First-principles data

| formula | space group | system | method | result | measured |
|---|---|---|---|---|---|
| β-NaFeO2-type zinc germanium nitride | - | - | PET-OMAD-S (machine-learned potential) | average volume per atom 11.3 Å3/atom | volume = 11.40 Å³/atom (diffraction) |
| ordered Na₀.₅Li₀.₅GaSe₂ | C222₁, No. 20 | uniaxial strain ε = +1% along [010] | r2SCAN+D3(BJ)-ATM | CBM effective mass 0.29 m0 | - |
| PbO | - | sheet | rSCAN | theoretical bandgap energy 2.88 eV | - |
| Ti₃IrSi₄ | Pm, No. 6 | uniaxial strain ε = -2.25% along [100] | DFT (PBE) | electronic DOS in a window of about ±0.2 eV centered on the Fermi energy 0.608 states/eV per atom | - |